Calculated properties

With GGA-PBEsol, we obtain for BaAs (space group P-6m2, #187) an average volume per atom of 34.8 A^3/atom.
With PET-OMat-S (machine-learned potential), we obtain for Mn₃CuPtNi₇ (space group Pmmm, #47) an average volume per atom of 11.8 A^3/atom.
With r²SCAN, we obtain for Zn2PtO4 (space group Cmmm) an average volume per atom of 11.4 A^3/atom.
Calculations on MgCd3S3Se (space group Fmm2) with GGA-PBEsol yield an average volume per atom of 19.9 A^3/atom.
Calculations on Zr₂Cu₃AgSi₄ (space group C222, #21) with PET-OMAD-S (machine-learned potential) yield an average volume per atom of 14.7 A^3/atom.
With r²SCAN+D3(BJ), we obtain for LuSe₅ (space group Cmcm, #63) (under biaxial strain of +3% in the (010) plane) an average volume per atom of 27.6 A^3/atom.
With SOGGA11, we obtain for TiRuPtAl (space group I-4m2) an average volume per atom of 14.6 A^3/atom.
Calculations on Sc₃CuGa₃Ge₂ (space group P-62m, #189) with GGA-PBEsol yield an average volume per atom of 16.8 A^3/atom.
With r²SCAN, we obtain for CaCuO2 (space group Cmmm) (-3% biaxial strain in the (010) plane) an average volume per atom of 11.1 A^3/atom.
Calculations on Cu₂ZnSnS₄ (space group I-42m, #121) (uniaxially strained by +1.5% along [110]) with BEEF-vdW yield an average volume per atom of 21.0 A^3/atom. Measurements on unstrained Cu2ZnSnS4 (I-4) find a volume of 20.02 Å³/atom (293 K, diffraction).
With SevenNet-0 (machine-learned potential), we obtain for Sc₂NbVO₈ (space group Amm2, #38) an average volume per atom of 14.2 A^3/atom.
Calculations on α-TiCr₂ with GGA-PBEsol yield an average volume per atom of 13.0 A^3/atom. Experimentally, TiCr2 (P63/mmc) has a volume of 14.05 Å³/atom (diffraction).
With PET-OMat-S (machine-learned potential), we obtain for Sn2GeSi (space group R-3m) an average volume per atom of 29.0 A^3/atom.
Calculations on CdZr₃O (space group Cmcm, #63) with MACE-MPA-0 (machine-learned potential) yield an average volume per atom of 18.4 A^3/atom.
With r²SCAN, we obtain for Cu₂Al₂SiGeSe₈ (space group C2, #5) an average volume per atom of 23.5 A^3/atom.
Calculations on Zn₄SeTe₂S (space group Cm, #8) with GGA-PBEsol yield an average volume per atom of 24.2 A^3/atom.
With GFN1-xTB (tight binding), we obtain for PbGe₁₄Si (space group P3m1, #156) (under 2 GPa) an average volume per atom of 24.4 A^3/atom.
With r²SCAN, we obtain for AsF₃ (space group P6₃/mmc, #194) an average volume per atom of 10.5 A^3/atom.
Calculations on PtIn2GeO6 (space group R3) (+3.6% uniaxial strain along [0001]) with r²SCAN+D3(BJ) yield an average volume per atom of 11.9 A^3/atom.
With SevenNet-l3i5 (machine-learned potential), we obtain for MgNb₂O₆ (space group P-31m, #162) an average volume per atom of 12.2 A^3/atom. As measured, MgNb2O6 (Pbcn) has a volume of 11.31 Å³/atom (diffraction).
With HSE06+D3, we obtain for Sc6S2Se2Te5 (space group C2/m) (at 1 GPa) an average volume per atom of 26.4 A^3/atom.
With GGA-PBEsol, we obtain for Rh₄InAl₃ (space group P4/mmm, #123) (under biaxial strain of -1% in the (001) plane) an average volume per atom of 13.9 A^3/atom.
With MS-PBEl, we obtain for Au2GeS3 (space group Imm2) (remark: doubtful: it relaxed to a cell whose proportions differ from the given one's by over 8%) an average volume per atom of 24.0 A^3/atom.
Calculations on LaAuTe₂ (space group R-3m, #166) with PET-MAD-S 1.6 (machine-learned potential) yield an average volume per atom of 30.3 A^3/atom.
Calculations on Hf2TaSe4Te2 (space group C2/m) with rev-vdW-DF2 yield an average volume per atom of 25.8 A^3/atom.
With GGA-PBEsol, we obtain for PbCd₃S₃Se (space group R3m, #160) (under 4 GPa) an average volume per atom of 26.0 A^3/atom.
With PET-MAD-S 1.6 (machine-learned potential), we obtain for HfPd (space group P4/nmm) an average volume per atom of 18.3 A^3/atom.
Calculations on Ga₆AlBN₄As₄ (space group P1, #1) (under biaxial strain of +3% in the (001) plane) with PET-OMat-S+D3(BJ) (machine-learned potential) yield an average volume per atom of 16.2 A^3/atom.
With HISS+SOC, we obtain for Ta₄IrCu₃ (space group Pmmm, #47) an average volume per atom of 15.1 A^3/atom.
Calculations on Pb₅HgSSe₅ (space group R3, #146) with HSE yield an average volume per atom of 34.5 A^3/atom.
With GGA-PBEsol, we obtain for Sc₆Sn₂As (space group P-62m, #189) an average volume per atom of 21.6 A^3/atom.
With HSEsol, we obtain for BaSrPt2Pb6 (space group Amm2) an average volume per atom of 28.5 A^3/atom.